Computed values

Task: estimate the r²SCAN result for YFe3Ni4O12 in Im-3.
Answer: largest spin moment on one atom 3.190 μB

Task: estimate the r²SCAN result for rhombohedral Y4V3SnO14 (yttrium vanadium tin oxide) in R-3m, #166.
Answer: largest spin moment on one atom 1.010 μB

Q: What does r²SCAN give for orthorhombic KVF4 (potassium vanadium fluoride) in Pmmn, #59?
A: The largest spin moment on one atom is 1.850 μB.

Task: estimate the PBEsol result for CdCrMnO4 in C2/c (+5.4% shear strain between [100] and [010]).
Answer: largest spin moment on one atom 3.555 μB, energy relative to the unstrained cell 6.326 meV/atom and shear stress 3.299 GPa

Q: What does PBE+U give for hexagonal Eu-Ga-Al compound Eu3Ga2Al3 in P6_3/mmc, #194?
A: The largest spin moment on one atom is 6.760 μB.

Task: estimate the r²SCAN result for CsVMo2O8 in P-3m1 (at 2 GPa).
Answer: largest spin moment on one atom 1.573 μB

Task: estimate the PBE result for a 2D sheet of MgNiCl4 (magnesium nickel chloride).
Answer: largest spin moment on one atom 1.464 μB

Task: estimate the WC result for cubic perovskite SrRuO3 (remark: doubtful).
Answer: largest spin moment on one atom 0.957 μB
As measured, SrRuO3 (Pnma) has an ordered moment of 1.4 μB (for Ru, neutron powder diffraction).

Task: estimate the LDA+U result for β-H2NiO2 (2 GPa).
Answer: largest spin moment on one atom 1.766 μB
In the lab, H2NiO2 (beta, brucite type, P-3m1) at ambient pressure shows an ordered moment of 2 μB (powder, for Ni, neutron diffraction).

Q: What does LDA give for rhombohedral Cr3NiO6 (chromium nickel oxide) in R3, #146 (constrained to the Ti3NiO6 lattice)?
A: The largest spin moment on one atom is 2.703 μB.

Q: What does PBE+U give for La2TiBiO6 in R3 (at 4 GPa)?
A: The largest spin moment on one atom is 0.401 μB.

Q: What does PBE+U give for orthorhombic FeVCrO4 (iron vanadium chromium oxide) in Imma, #74?
A: The largest spin moment on one atom is 3.720 μB.